Calculated properties

Calculations on cubic potassium cadmium trifluoride (space group Pm-3m, #221) with GGA-PBE yield an average volume per atom of 17.8 Å³ per atom. As measured, KCdF3 (Pnma) has a volume of 16.13 Å³/atom (diffraction).
With LAK, we obtain for B2 RuAl (space group Pm-3m) (at 6 GPa) an average volume per atom of 13.3 Å³ per atom. When RuAl (Pm-3m) at ambient pressure is measured, the volume is 13.39 Å³/atom (diffraction).
Calculations on Ge2SiN4 (space group I-42d, #122) (-2.25% biaxial strain in the (100) plane) with PET-OMAD-S (machine-learned potential) yield an average volume per atom of 10.5 Å³ per atom.
Calculations on TiPbSb2 (space group R3m, #160) (-3.6% uniaxial strain along [0001]) with vdW-DF-cx yield an average volume per atom of 35.5 Å³ per atom.